Simulation summary

At the PBEsol+DMFT at 600 K with a fixed double counting, paramagnetic level, Mg3VCoNi (F-43m) (double counting: fixed, bands: pbesol, kelvin: 600) shows a paramagnet's gap by DMFT of 0.0 eV, a mass enhancement by DMFT of 1.38, an electronic heat capacity coefficient γ by DMFT, per formula unit of 19.5 mJ/(mol K²), a paramagnet's largest lasting local moment along one axis by DMFT of 0.48 μB and a largest instantaneous local moment along one axis by DMFT of 2.01 μB.
Experimentally, CoSn (P6/mmm) has a band gap of 0 eV (metallic, no gap). At the r2SCAN+DMFT at 600 K with a fixed double counting, paramagnetic level, B35 CoSn (double counting: fixed, bands: r2scan, kelvin: 600) shows a paramagnet's gap by DMFT of 0.0 eV, a mass enhancement by DMFT of 1.44, an electronic heat capacity coefficient γ by DMFT, per formula unit of 3.5 mJ/(mol K²), a paramagnet's largest lasting local moment along one axis by DMFT of 0.21 μB and a largest instantaneous local moment along one axis by DMFT of 1.39 μB.